Task: estimate the PBEsol result for BiOsNb (F-43m) (remark: doubtful: the gap is so narrow that the bands may be inverted).
Answer: hole effective mass m<sub>h</sub>* harmonically averaged over directions 0.516 m_e

Q: What does HSE06 give for In<sub>2</sub>AuPt (P-3m1)?
A: The theoretical E<sub>g</sub> is 0.00 eV.

Q: What does HSE06 give for CoGe2 (Cmce) (remark: without LO-TO splitting)?
A: The highest-frequency Γ mode without LO–TO splitting is 300 1/cm.

Task: estimate the SevenNet-l3i5 (machine-learned potential) result for Al<sub>2</sub>CuNiRu (I4mm).
Answer: VRH shear modulus G 64.17 GPa, Young's modulus E in the Hill approximation 171.4 GPa, C<sub>11</sub> 239.5 GPa, C<sub>12</sub> 151.3 GPa, C<sub>13</sub> 131.3 GPa and C<sub>33</sub> 257.6 GPa

Task: estimate the LDA result for Pb5GeTe6 (C2/m) (remark: doubtful).
Answer: hole effective mass m<sub>h</sub>* harmonically averaged over directions 0.086 m_e

Task: estimate the WC result for MoNbZr<sub>2</sub>N<sub>4</sub> (Pmm2).
Answer: D(E) averaged from about 0.2 eV below to about 0.2 eV above E<sub>F</sub> 0.449 states/eV per atom

Task: estimate the PBEsol result for Ba2TaO4 (I4/mmm).
Answer: D(E) averaged from about 0.2 eV below to about 0.2 eV above E<sub>F</sub> 0.296 states/eV per atom, VRH shear modulus G 58.19 GPa, Young's modulus E in the Hill approximation 151.7 GPa, C<sub>11</sub> 259.9 GPa, C<sub>12</sub> 63.82 GPa and C<sub>13</sub> 74.80 GPa

Task: estimate the HSE06 result for NaS (disodium disulfide) (C2/m).
Answer: a-axis lattice constant 5.834 Å, lattice parameter b 5.655 Å, unit-cell parameter c 5.638 Å, density ρ 2.156 g/cc, mean nearest-neighbour distance 2.481 Å and β (conventional cell) 114.2 °
As measured, NaS (α, Na2O2 type, P-62m) has a density of 2.01 g/cm³.

Task: estimate the HSE06 result for AlTa<sub>2</sub>C (R3m) (on the lattice of V2AlC).
Answer: theoretical E<sub>g</sub> 0.00 eV
In experiments on unstrained AlTa2C (211 MAX phase, P63/mmc), the band gap is 0 eV (a metal, no gap).

Q: What does PBEsol give for Al<sub>9</sub>NbTaMo (Fmm2)?
A: The mean atomic volume is 15.3 Å3/atom.

Task: estimate the r2SCAN result for B3P2Sb (P3m1).
Answer: C<sub>44</sub> 116.3 GPa, Voigt-Reuss-Hill Poisson ratio ν<sub>VRH</sub> 0.153, hardness (Vickers, empirical estimate) 19.04 GPa, polycrystalline P-wave velocity 8.413 km/s, polycrystalline transverse sound velocity 5.386 km/s and Debye temperature (elastic) 735.1 K

Q: What does PBEsol give for half-Heusler NiYSb?
A: The mean atomic volume is 20.5 Å3/atom.
In the lab, it shows a volume of 20.96 Å³/atom (diffraction).

Q: What does optB88-vdW give for AuScS<sub>2</sub> (P3m1)?
A: The mean atomic volume is 20.8 Å3/atom.

Q: What does MS-PBEl give for RuNi2Al3 (P4/mmm)?
A: The mean atomic volume is 12.4 Å3/atom.

Task: estimate the r2SCAN result for Zn<sub>3</sub>BeSeTe<sub>3</sub> (Amm2).
Answer: hole effective mass m<sub>h</sub>* harmonically averaged over directions 0.271 m_e

Q: What does GW (G0W0 from r²SCAN) give for Ga<sub>4</sub>InAgTe<sub>3</sub>SSe<sub>4</sub> (Cm)?
A: The theoretical E<sub>g</sub> is 1.54 eV.

Task: estimate the BEEF-vdW result for Mg2In2I3BrCl2 (Fmmm) (remark: doubtful: the cell and its end members may not have kept one structure).
Answer: formation energy referenced to the P4/mmm phases of MgInBr<sub>2</sub>Cl and MgInI<sub>2</sub>Cl 5.456 meV atom⁻¹

Task: estimate the SevenNet-0 (machine-learned potential) result for CsNaO2Cl (Cm) (remark: doubtful: it relaxed to a cell whose proportions differ from the given one's by over 8%).
Answer: VRH shear modulus G 8.67 GPa, Young's modulus E in the Hill approximation 22.48 GPa, Voigt-Reuss-Hill Poisson ratio ν<sub>VRH</sub> 0.296, polycrystalline P-wave velocity 3.099 km/s, polycrystalline transverse sound velocity 1.667 km/s and Debye temperature (elastic) 192.7 K

Q: What does PBEsol give for HgBeS<sub>2</sub> (I-42d)?
A: The B<sub>0</sub> is 77 GPa.

Q: What does PET-MAD-S 1.6 (machine-learned potential) give for CdPb<sub>5</sub>Se<sub>3</sub>Te<sub>3</sub> (P3m1)?
A: The VRH shear modulus G is 16.45 GPa, the Young's modulus E in the Hill approximation is 43.95 GPa, the C<sub>11</sub> is 59.55 GPa, the C<sub>12</sub> is 36.92 GPa, the C<sub>13</sub> is 36.07 GPa and the C<sub>33</sub> is 64.72 GPa.

Q: What does HSE06 give for AlMnW (I4mm) (on the lattice of CrMnAl)?
A: The D(E) averaged from about 0.2 eV below to about 0.2 eV above E<sub>F</sub> is 0.313 states/eV per atom and the mean Fermi velocity ⟨v<sub>F</sub>⟩ is 4.568 10⁵ m/s.

Q: What does optB86b-vdW give for InCoIrLu (F-43m)?
A: The enthalpy of formation is -0.39 eV/atom.

Q: What does DD-r²SCANH give for ScBaGeF (P4/nmm) (+1% biaxial strain in the (110) plane)?
A: The theoretical E<sub>g</sub>^dir is 1.678 eV.

Q: What does PBEsol give for ZnS (zinc monosulfide) (P3m1) (-1.5% biaxial strain in the (10-10) plane) (remark: without LO-TO splitting)?
A: The highest-frequency Γ mode without LO–TO splitting is 347 1/cm.
Experimentally, unstrained ZnS (F-43m) has a highest zone-centre phonon of 277 cm⁻¹ (Raman scattering at room temperature).